{"formula": "CrSe2", "sg": "P-3m1", "xc": "r²SCAN+rVV10", "computed band gap E_g [eV]": 0.00, "measured": "CrSe2 (1H (trigonal prismatic) monolayer, P63/mmc): band gap 0.75 eV (monolayer, film, nanostructure, scanning tunneling spectroscopy)"}
{"formula": "orthorhombic SnNbO3F", "sg": "Pna2_1", "case": "(110) surface", "xc": "r2SCAN meta-GGA", "surface energy [J m-2]": 0.19}
{"formula": "NiFeNbO4F2", "sg": "Pm", "xc": "r²SCAN+U", "maximum magnetic moment on an individual atom [μB]": 3.93, "volume magnetization μ_0M [T]": 0.00, "energy by which FM order is favored over the best competing order [meV per magnetic atom]": -36}
{"formula": "CoZn2Sn", "sg": "P42/mnm", "case": "(111) surface, no spin", "xc": "DFT (PBEsol)", "surface energy [J m-2]": 1.18}
{"formula": "rhombohedral Er2Re4Mn3B6", "sg": "R-3m", "xc": "r2SCAN meta-GGA", "volume [Å³ per atom]": 12.3}
{"formula": "tetragonal DyMn4Si2", "sg": "P4_2/mnm", "xc": "r2SCAN meta-GGA", "incompressibility [GPa]": 81}
{"formula": "tetragonal Fe2GeO5", "sg": "I4_1/amd", "xc": "a study of an altermagnet's splitting in HSE06 (with r²SCAN+U's k-mesh correction)", "remark": "from a coarse k-mesh", "average altermagnetic spin splitting (HSE06) [eV]": 0.094}
{"formula": "orthorhombic BaCuGaP2", "sg": "Cmc2_1", "xc": "HSE06 hybrid DFT", "magnetic moment [Bohr magnetons per atom]": 0.00}